{"formula": "h-WO3", "sg": "P6/mmm, #191", "case": "at 6 GPa", "xc": "HSE06", "calculated E_g [eV]": 1.8, "observed": "WO3 (P6/mmm): band gap 2.81 eV (nanostructure, UV-vis diffuse reflectance)"}
{"formula": "AgGaTeSe", "sg": "Pm", "xc": "LDA", "calculated E_g [eV]": 0.0}